First-principles data

compound	symmetry	method	remark	result	measured
Bi4MnSi5O18	Pm	DFT-HSE06	the magnetic order is undecided	site magnetic moment (max.) 2.32 μB; magnetic polarization J 0.09 T; energy change from FM to the most stable non-FM ordering 0.0 meV per magnetic atom	-
IrVHf	Cmcm, orthorhombic	DFT-r2SCAN	the magnetic order is undecided	site magnetic moment (max.) 0.46 μB; magnetic polarization J 0.00 T; abs(P(EF)) 0.00 %; energy change from FM to the most stable non-FM ordering -4 meV per magnetic atom	-
Tl₂Gd	Cmmm, orthorhombic	DFT-r2SCAN	-	site magnetic moment (max.) 7.30 μB; magnetic polarization J 0.00 T; abs(P(EF)) 0.00 %; energy change from FM to the most stable non-FM ordering -35 meV per magnetic atom	-
MnGa7Ta8F48	P1	PBE0	the magnetic order is undecided	site magnetic moment (max.) 4.34 μB; magnetic polarization J 0.05 T	-
Eu2Ge	Pnma	DFT-r2SCAN	-	site magnetic moment (max.) 6.87 μB; magnetic polarization J 1.84 T; abs(P(EF)) 100 %; energy change from FM to the most stable non-FM ordering 18 meV per magnetic atom	-
NiSc₆Te₂	P6̄2m, hexagonal	DFT-r2SCAN	the magnetic order is undecided	site magnetic moment (max.) 0.06 μB; magnetic polarization J 0.04 T; abs(P(EF)) 19 %; energy change from FM to the most stable non-FM ordering 1 meV per magnetic atom	-
Mo₈NbY₇F₄₈	P1̄, triclinic	r2SCAN+U	the magnetic order is undecided	site magnetic moment (max.) 1.76 μB; magnetic polarization J 0.04 T; energy change from FM to the most stable non-FM ordering -2 meV per magnetic atom	-
FeMn₄Ge₃	P3̄1m, trigonal	DFT-r2SCAN	-	site magnetic moment (max.) 3.46 μB; magnetic polarization J 1.58 T; abs(P(EF)) 16 %; energy change from FM to the most stable non-FM ordering 89 meV per magnetic atom	Mn0.8Fe0.2Ge0.6 (alloy, P63/mcm): saturation moment per atom = 1.312 μB (Sucksmith balance)